Calculated properties

We ran DFT-LDA on Na2AgAuTe2 in P-6m2 (remark: without LO-TO splitting) and found that its highest-frequency Γ mode without LO–TO splitting is 186 cm⁻¹.
We ran LDA (VWN) on Y2ScPt6Pd3 in C2/m and found that its theoretical energy band gap is 0.0 eV.
When Hf2Nb2Cu in I4/mmm is calculated with HISS, the DOS within ~0.2 eV of E_F is 0.709 states/eV per atom.
We ran GGA-PBEsol on Au2Te2Se in C2/m and found that its formation enthalpy is 0.0 eV/atom.
When anatase (titanium dioxide) is calculated with optB88-vdW, the volume is 12 Å3/atom. Experimentally, it has a volume of 11.17 Å³/atom (diffraction).
When SnZr3STe7 in P3m1 is calculated with rVV10, the DOS within ~0.4 eV of E_F is 0.401 states/eV per atom.
We ran AM05 on PtZnAgSb in F-43m and found that its volume is 17 Å3/atom.
When ScVSi in P4/nmm is calculated with r2SCAN+D3(BJ), the volume is 16 Å3/atom.
When ZrSn2CuN in P4/mmm is calculated with GGA-PBEsol, the lowest zone-center optical phonon frequency (negative if imaginary) is -215.0 cm⁻¹.
We ran WC on Zn3Al in P-1 and found that its DOS within ~0.4 eV of E_F is 0.286 states/eV per atom.
We ran HSE on Na2GeBr2Cl2 in Cmmm (+2% uniaxial strain along [010]) and found that its theoretical energy band gap is 3.7 eV.
We ran RS-DDH+SOC on Pb3CdSSe3 in Cm and found that its theoretical energy band gap is 0.7 eV.